Calculations on Cr5B4 in P-4m2 with r²SCAN yield a density ρ of 6.42 g/cm3, a decomposition energy (negative if stable) of 46 meV atom⁻¹, a cohesive energy of 5.02 eV/atom and a D(EF) of 0.54 per eV per atom. With diffusion Monte Carlo on cohesion (with LDA's fixed nodes), we obtain for Al(H2PO4)3 in R3c a DMC cohesive energy of 4.81 eV/atom. With r²SCAN, we obtain for Cd4BeO5 in P1 an atomic volume of 12.6 Å^3/atom. Calculations on ScReAs3 in Pnma (no spin) with r2SCAN+rVV10 yield an atomic volume of 18.0 Å^3/atom. Calculations on RbScCl3 in P6_3/mmc with HSEsol yield a theoretical lowest direct bandgap of 1.57 eV, a density ρ of 2.93 g/cm3 and a decomposition energy (negative if stable) of 18 meV atom⁻¹. Calculations on MgCo3Zn2 in P3m1 with r²SCAN yield a density ρ of 6.89 g/cm3, a decomposition energy (negative if stable) of 31 meV atom⁻¹, a cohesive energy of 3.19 eV/atom and a D(EF) of 0.45 per eV per atom. Calculations on Na4SiTe4 in P-43m with SCAN yield a theoretical lowest direct bandgap of 0.67 eV. Calculations on BaV13O18 in R-3 with HSE06 yield an atomic volume of 10.6 Å^3/atom. In experiments on BaV13O18 (R-3), the volume is 10.09 Å³/atom (diffraction). Calculations on SrCaAu2As2 in P6_3/mmc with r²SCAN yield a bulk modulus B of 65 GPa. With r²SCAN, we obtain for Mn4GeSe2 in P-3m1 a G of 12 GPa and an elastic modulus (E) of 32 GPa. With r²SCAN, we obtain for Hf5BAs3 in P6_3/mcm a G of 97 GPa and an elastic modulus (E) of 241 GPa. Calculations on Nb3Ni2Si3 in Cmcm with the RPA on the bulk modulus (on r2SCAN's orbitals) yield a RPA bulk modulus of 207 GPa. With r²SCAN, we obtain for Hf2Ti2Mn6BeSi in P-3m1 a largest atomic magnetic moment of 2.97 μ_B, a saturation magnetization of 0.00 T and an abs(P(EF)) of 0.00 %. Calculations on CsAuHg (001) in Pnma with r²SCAN yield a surface energy per unit area of 0.16 J/m2. With r²SCAN, we obtain for BaCu2O2 (103) in I4_1/amd a surface energy per unit area of 0.73 J/m2. With r2SCAN+rVV10, we obtain for Rb4MgCr3Cl12 in Im-3 an atomic volume of 24.4 Å^3/atom.